DFT results

Task: estimate the DFT (r2SCAN) result for a (121)-oriented YAu4 surface in I4/m.
Answer: surface energy 1.04 J/m2

Task: estimate the r2SCAN+rVV10 result for SrZn2As2 in P-3m1.
Answer: energy of formation -0.81 eV/atom

Task: estimate the DFT (r2SCAN) result for a (001)-oriented MnRhB2 surface in Amm2.
Answer: surface energy 2.05 J/m2

Q: What does DFT (r2SCAN) give for Li2Zr3N4 in P6_3mc?
A: The density is 5.72 g/cm³, the energy above competing phases is 46 meV/atom, the cohesive energy is 5.93 eV/atom and the states at Fermi level is 0.24 per eV per atom.

Task: estimate the r2SCAN+rVV10 result for Mg7Br12 in R-3.
Answer: electrons' distance to the next band at their edge 0.37 eV, holes' least distance to the next band, among the states near their edge 2.14 eV, hole mass in the lightest direction 2.55 mₑ, hole mass in the heaviest direction 8.90 mₑ, distance from the holes' edge to the other spin's 0.00 eV and holes' distance to the next band at their edge 2.40 eV

Task: estimate the r2SCAN+rVV10 result for BeAlO2(OH) in R3m.
Answer: theoretical band gap 7.22 eV

Task: estimate the DFT (r2SCAN) result for ZnBeTe2 in Pmc2_1.
Answer: shear modulus 32 GPa and Young's modulus 80 GPa

Q: What does DFT (r2SCAN) give for a (010)-oriented Sr2Fe4GeAs3 surface in Pmn2_1?
A: The work function is 1.37 eV.

Task: estimate the r2SCAN+rVV10 result for Cs6ICl5 in P4/mmm.
Answer: net moment 0.00 μB/atom

Task: estimate the DFT (r2SCAN) result for ZrCo4Si2 in P42/mnm.
Answer: density 7.19 g/cm³, cohesive energy 5.33 eV/atom and states at Fermi level 0.709 per eV per atom

Task: estimate the r2SCANh result for BeGa23Nb5PO48 in Cm.
Answer: energy of formation -2.25 eV/atom

Q: What does r2SCAN+rVV10 give for YMg2SbN4 in P2/c?
A: The energy of formation is -0.92 eV/atom.

Q: What does DFT (r2SCAN) give for KTa3Si6N12 in P-62m?
A: The density is 5.62 g/cm³, the energy above competing phases is 46 meV/atom, the cohesive energy is 6.23 eV/atom and the states at Fermi level is 0.17 per eV per atom.

Q: What does a search for hops corrected in HSE06 (with a learned potential, which alone relaxed some or all structures) give for β-Sr2SiO4 in P21/c?
A: The migration barrier for interstitial H along the easiest path, by HSE06 is 0.61 eV.

Q: What does DFT (r2SCAN) give for Ir5Si4 in P4/m?
A: The volume is 13.7 Å³/atom.

Q: What does hybrid DFT (HSE06) give for Cu3PSe4 (copper selenophosphate) in P-43m?
A: The theoretical band gap is 0.00 eV.
In experiments on Cu3PSe4 (Pmn21), the band gap is 1.35 eV (optical band gap).

Task: estimate the DFT (r2SCAN) result for Y2Bi12HfRuO24 in R-3.
Answer: volume 16.9 Å³/atom

Task: estimate the DFT (r2SCAN) result for Y2RuO6 in P2_1/c.
Answer: energy of formation -2.55 eV/atom

Q: What does DFT (r2SCAN) give for Zn3V2O8 (zinc orthovanadate) in P2_1/c?
A: The volume is 13.3 Å³/atom.

Q: What does DFT (r2SCAN) give for Zn7Sn(SH)8Cl8 in P1?
A: The density is 2.77 g/cm³, the energy above competing phases is 20 meV/atom and the cohesive energy is 2.86 eV/atom.

Task: estimate the DFT (r2SCAN) result for KAgY2F8 in P2_1/m.
Answer: net moment 0.00 μB/atom

Q: What does DFT (r2SCAN) give for a (112)-oriented MnFeAl2 surface in I4/mmm?
A: The work function is 4.62 eV.

Task: estimate the r2SCAN+rVV10 result for Cd5Zn(SH)S5Cl in Pmn2_1.
Answer: density 4.37 g/cm³, energy above competing phases 31 meV/atom and cohesive energy 2.97 eV/atom

Task: estimate the r2SCAN+rVV10 result for a (02-1)-oriented Ba7Bi2Te4 surface in P1.
Answer: surface energy 0.50 J/m2

Q: What does DFT (r2SCAN) give for MgSeO3 (magnesium selenite) in Pnma?
A: The volume is 11.4 Å³/atom.

Task: estimate the G₀W₀@r2SCAN result for LiMgAlSi3As6 in P2_1 (start: r²SCAN).
Answer: least direct gap by G0W0 from r2SCAN 1.99 eV and excess of the least direct gap over the band gap by G0W0 from r2SCAN 0.00 eV

Q: What does the tool for HSE06 with many-body dispersion give for PdPt2RhSe4I2F2 in P1 (scheme: MBD-FI, parts: layers)?
A: The exfoliation energy in HSE06 without a dispersion term is -2.6 meV/Å².

Task: estimate the hybrid DFT (HSE06) result for BeSi4O9 in Ccc2.
Answer: theoretical least direct gap 7.77 eV

Q: What does DFT (r2SCAN) give for RbTl2I3 in P-3m1?
A: The density is 6.06 g/cm³, the energy above competing phases is 23 meV/atom and the cohesive energy is 2.50 eV/atom.

Task: estimate the hybrid DFT (HSE06) result for Al4CO4 in Cmc21.
Answer: theoretical band gap 4.71 eV

Q: What does r2SCAN+rVV10 give for AgGaSe2 (silver gallium selenide) in P-4m2?
A: The volume is 24.4 Å³/atom.
Experiment gives AgGaSe2 (I-42d) a volume of 24.42 Å³/atom (diffraction).

Q: What does PET-OMATPES scaled to r2SCAN, in a cluster expansion on structures that the potential relaxed and DFT didn't give for Fe5Co4Ge in Cmmm (pair: Co Fe)?
A: The disordering temperature by a learned potential's cluster expansion, scaled to DFT is 1370 K, the share of antisites at 1000 K by a learned potential's cluster expansion, scaled to DFT is 11.4 % and the ordering energy by a learned potential's cluster expansion, scaled to DFT is 81 meV per atom.